Simulation summary

| crystal | space group | system | theory | remark | net magnetic moment μ [Bohr magnetons per atom] | expt. |
|---|---|---|---|---|---|---|
| TiScO3 | R3c | - | PBE | - | 0.2 | - |
| MnFe2 | P-3m1, no. 164 | under biaxial strain of -1% in the (0001) plane | PBEsol | - | 1.6 | - |
| MgCoO2 | Pmc21 | - | LDA+U | - | 0.0 | - |
| TiCuBi | P63/mmc, no. 194 | - | vdW-DF | - | 0.3 | - |
| Pt3Fe | P4/mmm, no. 123 | under biaxial strain of +3.6% in the (001) plane | r²SCAN | - | 0.0 | unstrained Fe0.25Pt0.75 (alloy, Fm-3m): saturation moment per atom = 0.94 μB (4.2 K, magnetization) |
| rhodochrosite (MnCO3) | R-3c, no. 167 | moments aligned ferromagnetically | PBEsol+U | - | 1.0 | - |
| Cr2HfTiN4 | P2/m, no. 10 | +1.2% shear deformation between [100] and [010] | TPSS | doubtful | 0.5 | - |
| CoSb2O6 | P42/mnm | - | PBE+U | - | 0.3 | - |
| TiNbCo4 | F-43m, no. 216 | - | LDA | doubtful | 0.0 | - |
| Sr2HfFeO6 | Fm-3m, no. 225 | - | AM05 | - | 0.2 | - |
| layered perovskite Sr2RuO4 | I4/mmm, no. 139 | ε_biax = +1.6% in the (001) plane, all other strains zero | PBE | - | 0.2 | - |
| Mn6PbGeC2 | P4/mmm, no. 123 | - | PBE | - | 0.8 | - |
| MoSn2S6 | C2/m, no. 12 | +2% strain along [100], no Poisson relaxation | optB88-vdW | - | 0.1 | - |
| Fe2PtCo | Pmm2, no. 25 | - | LDA | - | 1.8 | - |
| Fe6AgSn4 | R-3m, no. 166 | - | PBE | - | 1.1 | - |
| Co2AgAu | P-6m2 | - | r²SCAN | - | 0.9 | - |
| TiTaO4 | I41md, no. 109 | - | r²SCAN | - | 0.2 | - |
| MnCoB2 | Pmn21, no. 31 | - | PBE | - | 0.5 | Co0.5Mn0.5B (alloy, Pnma): saturation moment per atom = 0.4245 μB (VSM) |
| Ba2MnMoO6 | I4/mmm, no. 139 | - | LDA | not the ground state | 0.4 | - |
| MnSeO4 | Cmcm, no. 63 | alternating spin-up and spin-down (001) planes | LDA+U | - | 0.0 | - |
| Ni2Ga2N | P4/mmm, no. 123 | with the lattice vectors of Ni2Fe2N | r²SCAN | - | 0.0 | - |
| La2FeVS6 | Fm-3m, no. 225 | - | PBEsol | - | 0.4 | - |
| Mn3O4 | Fdd2, no. 43 | - | optB88-vdW | - | 0.0 | Mn3O4 (body-centred tetragonal, I41/amd): saturation moment per atom = 0.264 μB |
| α′-NaV2O5 | - | pressure: 12 GPa | PBE0 | - | 0.1 | - |
| cubic BaFeO3 | - | alternating spin-up and spin-down (001) planes | BLYP | - | 0.0 | BaFeO3 (cubic perovskite, Pm-3m): saturation moment per atom = 0.7 μB (powder, in a saturating field, magnetisation) |
| MnSnNP | P3m1, no. 156 | under uniaxial strain of +1% in the [1-100] direction | SCAN | - | 0.7 | - |
| ZrCrN2 | P4/mmm | - | PBE | - | 0.7 | - |
| TiMn2 | P63/mmc | -2.4% biaxial strain in the (0001) plane | PBE | - | 0.2 | - |
| C14 Laves phase NbFe2 | - | - | PBEsol | - | 0.7 | - |
| W2CoNi | P4/mmm, no. 123 | - | LAK | not the ground state | 0.5 | - |
| rhombohedral FeF3 | - | ε_biax = +3% in the (0001) plane, all other strains zero | PBE+U | - | 0.0 | - |
| Fe2PtNi | Pmmm | +2.4% uniaxial strain along [010] | r²SCAN | - | 1.7 | - |